In₄Se (space group #87) / r2SCAN+rVV10 / volume 25.4 Å³/atom
Sc3Rh2Au (space group P4/mmm) / DFT-r2SCAN / volume 17.5 Å³/atom
C₁₂H₁₀N₂PtS₂ (space group #15) / r2SCAN+rVV10 / volume 10.8 Å³/atom
TlAl(CO3)2 (space group R-3) / DFT-r2SCAN / volume 12.1 Å³/atom
Sr3Cu4Ge4 (space group Immm) / DFT-r2SCAN / volume 20.9 Å³/atom
Ta2V4C3As3 (space group C2/c) / DFT-r2SCAN / volume 12.7 Å³/atom
Y₃PtAu₂In₃ (space group #189) / DFT-r2SCAN / volume 22.4 Å³/atom
ScHfSb (space group P4/nmm) / DFT-r2SCAN / volume 22.8 Å³/atom
Ta2W3 (space group P4/mmm) / DFT-r2SCAN / volume 16.6 Å³/atom
Zr₂Co₃CuAl₂ (space group #156) / DFT-r2SCAN / volume 14.9 Å³/atom
BaUTe₆ (space group #14) / r2SCAN+rVV10 / volume 34.4 Å³/atom
Ba₂Ag₃InSn₄ (space group #115) / DFT-r2SCAN / volume 27.5 Å³/atom
Heusler Co₂FeGe / DFT-r2SCAN / volume 11.6 Å³/atom
LuBr₃ (lutetium(III) bromide) (space group #12) / r2SCAN+rVV10 / volume 32.7 Å³/atom
MgPdPt₆ (space group #123) / DFT-r2SCAN / volume 15.2 Å³/atom
Zr₆BAs₂ (space group #189) / DFT-r2SCAN / volume 18.8 Å³/atom
YSc₂Ag (space group #99) / DFT-r2SCAN / volume 24.7 Å³/atom
Ba₂Pt₆SnB (space group #166) / DFT-r2SCAN / volume 20.3 Å³/atom
NiSnAs (space group #31) / DFT-r2SCAN / volume 18.3 Å³/atom
NbAsO₄ (space group #2) / DFT-r2SCAN / volume 13.8 Å³/atom
LiRh₂Si (space group #225) / DFT-r2SCAN / volume 11.8 Å³/atom
BaN2F (space group Pmmn) / DFT-r2SCAN / volume 17.2 Å³/atom
Li₂In₂GeS₆ (space group #9) / DFT-r2SCAN / volume 23.0 Å³/atom; vs observed: volume = 22.29 Å³/atom (296 K, diffraction)
Tb4RhCd (space group F-43m) / DFT-r2SCAN / volume 26.1 Å³/atom